{"formula": "ScSeTe", "sg": "P-1", "xc": "SevenNet-l3i5 (machine-learned potential)", "Voigt–Reuss–Hill shear modulus [GPa]": 17.16, "Hill-averaged Young's modulus [GPa]": 43.99, "ν (Hill average)": 0.282, "vL (polycrystal) [km/s]": 3.296, "S-wave velocity of the polycrystalline material [km/s]": 1.817, "elastic-constant Debye temperature TD [K]": 201.5}
{"formula": "rocksalt BaO", "sg": "Fm3̄m", "expt.": "shear modulus 36 GPa (cubic, single crystal, 298 K, Hill average from single-crystal moduli), C11 126.1 GPa (experimental value quoted from Madelung's handbook), C12 50 GPa, C44 34.4 GPa (cubic, single crystal, 298 K)", "xc": "optPBE-vdW", "Voigt–Reuss–Hill shear modulus [GPa]": 36.71, "Hill-averaged Young's modulus [GPa]": 93.97, "c11 [GPa]": 124.3, "c12 [GPa]": 44.59, "c44 [GPa]": 34.75}
{"formula": "double perovskite Ba₂MnMoO₆", "xc": "PET-OMat-S (machine-learned potential)", "Voigt–Reuss–Hill shear modulus [GPa]": 60.34, "Hill-averaged Young's modulus [GPa]": 154.5, "c11 [GPa]": 178.5, "c12 [GPa]": 86.13, "c44 [GPa]": 72.17, "ν (Hill average)": 0.280}
{"formula": "ScTaMn4", "sg": "P4/mmm", "xc": "PET-OMat-S (machine-learned potential)", "Voigt–Reuss–Hill shear modulus [GPa]": 69.82, "Hill-averaged Young's modulus [GPa]": 169.5, "c11 [GPa]": 229.8, "c12 [GPa]": 69.66, "c13 [GPa]": 56.76, "c33 [GPa]": 115.7}
{"formula": "Cu2 Se4 Sn1 Tl2", "sg": "C2/m", "xc": "SevenNet-0 (machine-learned potential)", "Voigt–Reuss–Hill shear modulus [GPa]": 6.85, "Hill-averaged Young's modulus [GPa]": 18.68, "ν (Hill average)": 0.364, "vL (polycrystal) [km/s]": 2.107, "S-wave velocity of the polycrystalline material [km/s]": 0.974, "elastic-constant Debye temperature TD [K]": 112.0}
{"formula": "Al1 Pd2 Pt1", "sg": "P4/mmm", "case": "lattice parameters set to PtPd₂In values", "xc": "PET-OMat-S (machine-learned potential)", "Voigt–Reuss–Hill shear modulus [GPa]": 37.36, "Hill-averaged Young's modulus [GPa]": 100.6, "c11 [GPa]": 135.7, "c12 [GPa]": 92.20, "c13 [GPa]": 94.56, "c33 [GPa]": 146.1}
{"formula": "Al1 Ni1 Ru6", "sg": "P4/mmm", "xc": "MACE-MPA-0 (machine-learned potential)", "Voigt–Reuss–Hill shear modulus [GPa]": 108.7, "Hill-averaged Young's modulus [GPa]": 286.8, "c11 [GPa]": 356.4, "c12 [GPa]": 213.5, "c13 [GPa]": 215.9, "c33 [GPa]": 375.1}
{"formula": "CrMn3S6", "sg": "R-3", "xc": "MACE-MPA-0 (machine-learned potential)", "Voigt–Reuss–Hill shear modulus [GPa]": 34.10, "Hill-averaged Young's modulus [GPa]": 72.07, "c11 [GPa]": 78.06, "c12 [GPa]": 0.96, "c13 [GPa]": 10.40, "c33 [GPa]": 47.66}
{"formula": "C2 N2 Se3", "sg": "Pnma", "case": "lattice parameters set to C₂N₂S₃ values", "xc": "SevenNet-l3i5+D3(BJ) (machine-learned potential)", "remark": "doubtful: it relaxed to a cell whose proportions differ from the given one's by over 8%", "Voigt–Reuss–Hill shear modulus [GPa]": 6.63, "Hill-averaged Young's modulus [GPa]": 18.31, "ν (Hill average)": 0.381}
{"formula": "Hf2VPt", "sg": "P4/mmm", "xc": "r2SCAN meta-GGA", "remark": "doubtful: differences from other cells or methods may come from unequal k-meshes, smearings or other settings", "Voigt–Reuss–Hill shear modulus [GPa]": 57.74, "Hill-averaged Young's modulus [GPa]": 155.3, "c11 [GPa]": 216.5, "c12 [GPa]": 163.2, "c13 [GPa]": 124.5, "c33 [GPa]": 242.5}
{"formula": "Nb2 P3", "sg": "C2/m", "xc": "PET-OMat-S (machine-learned potential)", "Voigt–Reuss–Hill shear modulus [GPa]": 49.27, "Hill-averaged Young's modulus [GPa]": 126.4, "ν (Hill average)": 0.283, "vL (polycrystal) [km/s]": 5.627, "S-wave velocity of the polycrystalline material [km/s]": 3.096, "elastic-constant Debye temperature TD [K]": 391.9}
{"formula": "O4 W1 Zn1", "sg": "P2/c", "xc": "PET-OMAD-S (machine-learned potential)", "Voigt–Reuss–Hill shear modulus [GPa]": 49.97, "Hill-averaged Young's modulus [GPa]": 135.2, "ν (Hill average)": 0.353, "vL (polycrystal) [km/s]": 5.268, "S-wave velocity of the polycrystalline material [km/s]": 2.511, "elastic-constant Debye temperature TD [K]": 378.8}
{"formula": "Ti2TeSe", "sg": "P-6m2", "xc": "SevenNet-l3i5 (machine-learned potential)", "Voigt–Reuss–Hill shear modulus [GPa]": 51.77, "Hill-averaged Young's modulus [GPa]": 131.7, "c11 [GPa]": 143.1, "c12 [GPa]": 64.67, "c13 [GPa]": 70.32, "c33 [GPa]": 171.8}
{"formula": "c-HfO₂", "expt.": "HfO2 (P21/c): shear modulus 109.2 GPa (powder, sonic resonance at room temperature); HfO2 (monoclinic, P21/c): Young's modulus 246 GPa (ceramic, 298 K); HfO2 (phase not stated): Poisson's ratio 0.2", "xc": "PET-OMat-S (machine-learned potential)", "Voigt–Reuss–Hill shear modulus [GPa]": 116.3, "Hill-averaged Young's modulus [GPa]": 301.6, "c11 [GPa]": 559.4, "c12 [GPa]": 91.23, "c44 [GPa]": 69.80, "ν (Hill average)": 0.297}
{"formula": "NiPtAl12", "sg": "P-1", "xc": "PET-OMat-S (machine-learned potential)", "Voigt–Reuss–Hill shear modulus [GPa]": 29.57, "Hill-averaged Young's modulus [GPa]": 80.26, "ν (Hill average)": 0.357, "vL (polycrystal) [km/s]": 5.481, "S-wave velocity of the polycrystalline material [km/s]": 2.583, "elastic-constant Debye temperature TD [K]": 347.4}
{"formula": "cubic perovskite GeTiO₃", "xc": "MACE-MPA-0 (machine-learned potential)", "Voigt–Reuss–Hill shear modulus [GPa]": 59.94, "Hill-averaged Young's modulus [GPa]": 159.5, "c11 [GPa]": 271.9, "c12 [GPa]": 99.64, "c44 [GPa]": 46.85, "ν (Hill average)": 0.331}
{"formula": "Co4 Ir2 Mo1 Nb1", "sg": "Amm2", "xc": "SevenNet-0 (machine-learned potential)", "Voigt–Reuss–Hill shear modulus [GPa]": 49.67, "Hill-averaged Young's modulus [GPa]": 138.7, "ν (Hill average)": 0.397, "vL (polycrystal) [km/s]": 4.748, "S-wave velocity of the polycrystalline material [km/s]": 1.966, "elastic-constant Debye temperature TD [K]": 281.2}
{"formula": "CoPd3Pt3", "sg": "R3m", "xc": "SevenNet-0 (machine-learned potential)", "Voigt–Reuss–Hill shear modulus [GPa]": 57.19, "Hill-averaged Young's modulus [GPa]": 155.1, "c11 [GPa]": 309.5, "c12 [GPa]": 153.7, "c13 [GPa]": 107.4, "c33 [GPa]": 271.3}
{"formula": "MoPt2Cu", "sg": "I4/mmm", "xc": "EAM (force field)", "Voigt–Reuss–Hill shear modulus [GPa]": 52.85, "Hill-averaged Young's modulus [GPa]": 145.9, "c11 [GPa]": 224.4, "c12 [GPa]": 190.2, "c13 [GPa]": 185.5, "c33 [GPa]": 268.0}
{"formula": "FeCoNi4", "sg": "P21/m", "xc": "PET-OMat-S (machine-learned potential)", "Voigt–Reuss–Hill shear modulus [GPa]": 93.99, "Hill-averaged Young's modulus [GPa]": 239.7, "ν (Hill average)": 0.275, "vL (polycrystal) [km/s]": 5.847, "S-wave velocity of the polycrystalline material [km/s]": 3.256, "elastic-constant Debye temperature TD [K]": 486.7}
{"formula": "Br1 Cl1 Cs6 O2", "sg": "Cmmm", "xc": "r2SCAN meta-GGA", "Voigt–Reuss–Hill shear modulus [GPa]": 6.64, "Hill-averaged Young's modulus [GPa]": 17.68, "ν (Hill average)": 0.332, "vL (polycrystal) [km/s]": 2.504, "S-wave velocity of the polycrystalline material [km/s]": 1.255}
{"formula": "Ba3 O9 Pb1 Sn2", "sg": "P3̄m1", "xc": "MACE-MPA-0 (machine-learned potential)", "Voigt–Reuss–Hill shear modulus [GPa]": 72.36, "Hill-averaged Young's modulus [GPa]": 181.8, "c11 [GPa]": 218.9, "c12 [GPa]": 75.22, "c13 [GPa]": 78.77, "c33 [GPa]": 214.1}
{"formula": "LiHg2AlSe4", "sg": "I-42m", "xc": "PET-OMat-S (machine-learned potential)", "Voigt–Reuss–Hill shear modulus [GPa]": 15.93, "Hill-averaged Young's modulus [GPa]": 41.91, "c11 [GPa]": 52.22, "c12 [GPa]": 29.54, "c13 [GPa]": 32.04, "c33 [GPa]": 48.77}
{"formula": "Ba4 Br10 Pb1", "sg": "I4/m", "xc": "PET-OMat-S (machine-learned potential)", "Voigt–Reuss–Hill shear modulus [GPa]": 8.72, "Hill-averaged Young's modulus [GPa]": 23.44, "c11 [GPa]": 42.33, "c12 [GPa]": 17.95, "c13 [GPa]": 14.87, "c33 [GPa]": 45.57}